Calculated properties

trigonal TaNb2SiC4 in P3m1, No. 156, P3m1-type order, 40% pairs of dissimilar atoms by BEEF-vdW -> density of states within about 0.4 eV of the Fermi energy 0.419 states/eV per atom
cubic TiRuFeAl in F-43m, No. 216 by GGA-PBEsol (remark: without LO-TO splitting) -> highest Γ-point phonon frequency 344 cm^-1
cubic CoNi5S8 in F-43m, No. 216, +2.4% strain applied along the [110] axis by r²SCAN -> V/N 14.7 Å³/atom
S2As2O9 in P21/c, at 0.5 GPa by HSE06+D3(BJ) -> V/N 13.4 Å³/atom [measured: S2As2O9 (P21/c) at ambient pressure: volume 14.13 Å³/atom (diffraction)]
Ca6SnSiO2 in P4/mmm by B1WC -> calculated Eg^dir 0.547 eV
trigonal Ti2V2SSe7 in P3m1, No. 156 by rev-vdW-DF2 -> enthalpy of formation -0.89 eV atom⁻¹
orthorhombic WTi2IrO8 in Cmm2, No. 35, pressure: 10 GPa by PET-OMat-S (machine-learned potential) -> V/N 10.7 Å³/atom
tetragonal HfZrTi2Fe2Ru2 in P-4m2, No. 115 by GGA-PBEsol -> enthalpy of formation -0.50 eV atom⁻¹
monoclinic AsCl5 in P21/c, No. 14, lattice parameters set to SbCl5 values by r2SCAN+D3(BJ) -> calculated Eg^dir 1.518 eV
monoclinic Ga4PAsSb2 in Cm, No. 8, applied [001]–[010] shear of +2.25% by GGA-PBEsol -> strain energy 1.444 meV/atom, shear stress 0.835 GPa
rhombohedral CaSrSTe in R3m, No. 160 by AFQMC -> cohesive energy 4.371 eV atom⁻¹
YAu2GaAl in P4/nmm, -0.8% biaxial strain in the (001) plane by GGA-PBEsol -> density of states within about 0.2 eV of the Fermi energy 0.496 states/eV per atom, average in-plane normal stress (+ tensile, − compressive) -0.647 GPa
monoclinic Au2HfS2Se in C2/m, No. 12 by rev-vdW-DF2 (remark: doubtful: the gap is so narrow that the bands may be crossed or inverted) -> calculated Eg^dir 0.334 eV
wurtzite-derived Mg2PN3, +2.4% equibiaxial strain in (100) by r²SCAN -> conduction-band effective mass 0.38 m_0
orthorhombic Ga5N2P2As in Imm2, No. 44 by HSE (remark: doubtful: it includes the strain energy of another functional's geometry) -> enthalpy of formation -0.31 eV atom⁻¹
tetragonal Ba2HfTaO6 in P4/mmm, No. 123, +2% equibiaxial strain in (110) by LAK -> density of states within about 0.2 eV of the Fermi energy 0.256 states/eV per atom